Calculated properties

formula	space group	lab value	theory	remark	result
rhombohedral ReSi2N4	R3m	-	r2SCAN meta-GGA	the magnetic order is undecided	magnetic moment per atom 0.00 μB/atom
BaAlSiH	P3m1	-	r2SCAN meta-GGA	-	magnetic moment per atom 0.00 μB/atom
monoclinic HfI2	P2_1/m	-	r2SCAN+rVV10	-	formation enthalpy -0.84 eV atom⁻¹
monoclinic PbSeO3	P2_1/m	density 7.12 g/cm³ (molybdomenite, calculated from X-ray cell)	r2SCAN meta-GGA	-	crystal density 6.95 g cm⁻³; energy relative to competing phases -57 meV atom⁻¹; cohesive energy per atom 3.89 eV atom⁻¹
trigonal CaMg2Sb2	P-3m1	-	r2SCAN meta-GGA	-	magnetic moment per atom 0.00 μB/atom
LiScNiSn	F-43m	-	r2SCAN+rVV10	-	m_e* 1.00 mₑ
rhombohedral Pt3Al	R-3c	Pt3Al (P4/mbm): formation enthalpy -280 kJ/mol (quoted from the de Boer 1988 and Pretorius 1991 compilations)	r2SCAN meta-GGA	-	formation enthalpy -0.72 eV atom⁻¹
trigonal CsPbBiS3	P3m1	-	r2SCAN meta-GGA	without LO-TO splitting	highest Γ-point phonon frequency 254 cm^-1